First-principles data

formula & space group & system & theory & remark & result & experiment \\
\hline
HfTaGe2 & P4/mmm, no. 123 & - & rev-vdW-DF2 & - & stiffness matrix element C13 36.95 GPa; stiffness matrix element C33 327.1 GPa; stiffness matrix element C44 31.24 GPa; polycrystalline Poisson's ratio ν (Hill average) 0.302; longitudinal acoustic velocity (polycrystalline average) 4.400 km/s; vt (polycrystal) 2.345 km/s & - \\
Mg2CdZnO4 & P4/mmm, no. 123 & - & r2SCAN & - & stiffness matrix element C13 116.2 GPa; stiffness matrix element C33 261.1 GPa; stiffness matrix element C44 96.05 GPa; polycrystalline Poisson's ratio ν (Hill average) 0.278; longitudinal acoustic velocity (polycrystalline average) 7.017 km/s; vt (polycrystal) 3.888 km/s & - \\
VB2 & P6/mmm, no. 191 & in the unit cell of TaB2 & PBE & - & stiffness matrix element C13 38.65 GPa; stiffness matrix element C33 212.8 GPa; stiffness matrix element C44 106.2 GPa; polycrystalline Poisson's ratio ν (Hill average) 0.124; longitudinal acoustic velocity (polycrystalline average) 8.636 km/s; vt (polycrystal) 5.659 km/s & - \\
CuGaS2 & R-3m, no. 166 & - & LDA & - & stiffness matrix element C13 73.49 GPa; stiffness matrix element C33 173.2 GPa; stiffness matrix element C44 47.66 GPa; polycrystalline Poisson's ratio ν (Hill average) 0.297; longitudinal acoustic velocity (polycrystalline average) 5.679 km/s; vt (polycrystal) 3.049 km/s & - \\
Al3As2Sb & P3m1 & - & RPBE & - & stiffness matrix element C13 26.55 GPa; stiffness matrix element C33 118.3 GPa; stiffness matrix element C44 31.78 GPa; polycrystalline Poisson's ratio ν (Hill average) 0.238; empirically estimated Vickers hardness 5.397 GPa; longitudinal acoustic velocity (polycrystalline average) 5.317 km/s & - \\
MgCd2Zn2S5 & R3m, no. 160 & - & PBE & - & stiffness matrix element C13 38.26 GPa; stiffness matrix element C33 108.5 GPa; stiffness matrix element C44 18.64 GPa; polycrystalline Poisson's ratio ν (Hill average) 0.333; longitudinal acoustic velocity (polycrystalline average) 4.742 km/s; vt (polycrystal) 2.375 km/s & - \\
Ru & - & - & PBE & - & stiffness matrix element C13 175.7 GPa; stiffness matrix element C33 632.4 GPa; stiffness matrix element C44 183.7 GPa & C13 = 167.3 GPa, C33 = 624.2 GPa (hcp, single crystal, 298 K), C44 = 181 GPa (hcp, 300 K) \\
ZrTe2 & P-3m1, no. 164 & 3 GPa & LDA & - & stiffness matrix element C13 32.84 GPa; stiffness matrix element C33 97.72 GPa; stiffness matrix element C44 34.24 GPa; polycrystalline Poisson's ratio ν (Hill average) 0.248 & - \\
hexagonal WN & P-6m2, no. 187 & - & AM05 & - & stiffness matrix element C13 284.6 GPa; stiffness matrix element C33 768.3 GPa; stiffness matrix element C44 133.4 GPa & - \\
Al5P4As & R3m, no. 160 & - & PBE & - & stiffness matrix element C13 40.19 GPa; stiffness matrix element C33 157.6 GPa; stiffness matrix element C44 40.14 GPa & - \\
Al3PAs2 & P3m1, no. 156 & - & PBE+D3(BJ) & - & stiffness matrix element C13 40.85 GPa; stiffness matrix element C33 152.4 GPa; stiffness matrix element C44 37.23 GPa; polycrystalline Poisson's ratio ν (Hill average) 0.270; empirically estimated Vickers hardness 6.404 GPa; longitudinal acoustic velocity (polycrystalline average) 6.385 km/s & - \\
SnSi4C5 & P3m1 & - & PBEsol & - & stiffness matrix element C13 61.97 GPa; stiffness matrix element C33 489.3 GPa; stiffness matrix element C44 126.0 GPa & - \\
hcp Al & P63/mmc, no. 194 & - & PBE & - & stiffness matrix element C13 53.95 GPa; stiffness matrix element C33 114.3 GPa; stiffness matrix element C44 12.49 GPa; polycrystalline Poisson's ratio ν (Hill average) 0.374; longitudinal acoustic velocity (polycrystalline average) 6.172 km/s; vt (polycrystal) 2.765 km/s & Al (Fm-3m): Poisson's ratio = 0.33 (cast), longitudinal speed of sound = 6320 m/s (acoustic wave velocities); Al (fcc, Fm-3m): transverse speed of sound = 3100 m/s, or 3.1 km/s (293 K) \\
Al3AsSb2 & I-4m2 & - & PBEsol & - & stiffness matrix element C13 44.39 GPa; stiffness matrix element C33 86.29 GPa; stiffness matrix element C44 39.67 GPa & - \\
Al2AsSb & R3m, no. 160 & - & optB88-vdW & - & stiffness matrix element C13 26.63 GPa; stiffness matrix element C33 116.6 GPa; stiffness matrix element C44 30.86 GPa; polycrystalline Poisson's ratio ν (Hill average) 0.241; empirically estimated Vickers hardness 5.247 GPa; longitudinal acoustic velocity (polycrystalline average) 5.129 km/s & - \\
AgTl & P4/mmm & - & r2SCAN & doubtful: it relaxed to a cell whose proportions differ from the given one's by over 8% & stiffness matrix element C13 49.74 GPa; stiffness matrix element C33 51.65 GPa; stiffness matrix element C44 3.05 GPa; polycrystalline Poisson's ratio ν (Hill average) 0.483; longitudinal acoustic velocity (polycrystalline average) 2.114 km/s; vt (polycrystal) 0.388 km/s & - \\